Calculated properties

GaNb4S8 (space group F-43m) / DFT-PBEsol / lattice constant a: 9.918 Å; vs experiment: a = 9.987 Å (50 K, diffraction)
forsterite (dimagnesium silicate) (space group Pnma) / RPBE / lattice constant a: 10.460 Å / lattice constant b: 6.116 Å / lattice constant c: 4.841 Å; vs experiment: a = 10.194 Å (single crystal, 296 K, back-reflection Weissenberg X-ray, on the paper's own axes)
BaTm2CuO5 (space group Pnma) / r²SCANh / lattice constant a: 11.979 Å / lattice constant b: 5.582 Å / lattice constant c: 7.029 Å; vs experiment: a = 12.095, b = 5.6, c = 7.06 Å (diffraction, on the paper's own axes)
hexagonal Pr3Ga3Ge2O10S3 (space group P-62c) / vdW-DF-cx / lattice constant a: 10.065 Å / lattice constant c: 7.377 Å
orthorhombic KIn(TeO3)2 (space group Pnma) / PBE+D3 / lattice constant a: 13.279 Å / lattice constant b: 5.904 Å / lattice constant c: 8.264 Å; vs experiment: a = 13.304, b = 5.834, c = 8.251 Å (298 K, diffraction, on the paper's own axes)
orthorhombic ZnSb (space group Pbca) / MS2 / lattice constant a: 6.140 Å / lattice constant b: 7.663 Å / lattice constant c: 8.054 Å; vs experiment: a = 6.205, b = 7.746, c = 8.103 Å (orthorhombic ZnSb, 300 K, powder XRD, on the paper's own axes)
barite-type lead sulphate / SCAN / lattice constant a: 8.397 Å / lattice constant b: 5.400 Å / lattice constant c: 6.945 Å; vs experiment: a = 8.48 Å (synchrotron powder XRD, on the paper's own axes)
tetragonal HfAg (space group P4/nmm) / vdW-DF3-opt2 / lattice constant a: 3.412 Å / lattice constant c: 6.564 Å